PBEsol run on rhombohedral WSiC2 (space group #160) finished: density = 8.490 g/cm³, mean distance to the nearest neighbour = 1.927 Å, lattice constant a = 3.088 Å, lattice constant c = 16.76 Å, mean distance from the W site to its 4 nearest neighbours = 2.049 Å
PBE run on tetragonal CsScHf2O6 (space group #123) finished: density = 7.526 g/cm³, mean distance to the nearest neighbour = 2.198 Å, lattice constant a = 4.116 Å, lattice constant c = 8.218 Å, mean distance from the Sc site to its 12 nearest neighbours = 2.726 Å
PBEsol run on KLaSn2S6 (space group P4/mmm) finished: density = 4.123 g/cm³, mean distance to the nearest neighbour = 2.685 Å, lattice constant a = 4.892 Å, lattice constant c = 10.23 Å, mean distance from the K site to its 4 nearest neighbours = 3.459 Å
PBE+D3(BJ) run on monoclinic AuAlCl2Br2 (space group #8) finished: density = 4.849 g/cm³, mean distance to the nearest neighbour = 2.361 Å, lattice constant a = 12.50 Å, lattice constant b = 3.626 Å, lattice constant c = 7.222 Å, β of the conventional cell = 107.9 °
PBEsol run on orthorhombic SrTaNO2 (space group #25) finished: density = 8.003 g/cm³, mean distance to the nearest neighbour = 2.123 Å, lattice constant a = 3.998 Å, lattice constant b = 4.051 Å, lattice constant c = 4.031 Å, shortest distance from Ta to another atom = 1.936 Å
PBEsol run on anti-Ruddlesden–Popper Ba4As2O (space group I4/mmm) finished: density = 5.221 g/cm³, mean distance to the nearest neighbour = 2.889 Å, lattice constant a = 5.152 Å, lattice constant c = 17.13 Å, mean distance from the As site to its 9 nearest neighbours = 3.549 Å; vs experiment: a = 5.125 Å
PBE+D3(BJ) run on hexagonal HfMoS4 (space group #187) finished: density = 5.790 g/cm³, mean distance to the nearest neighbour = 2.478 Å, lattice constant a = 3.329 Å, lattice constant c = 12.03 Å, mean distance from the Hf site to its 6 nearest neighbours = 2.513 Å
PBEsol run on tetragonal CsTlF2 (space group #123) finished: density = 6.552 g/cm³, mean distance to the nearest neighbour = 2.869 Å, lattice constant a = 4.072 Å, lattice constant c = 5.737 Å, mean distance from the Tl site to its 6 nearest neighbours = 2.876 Å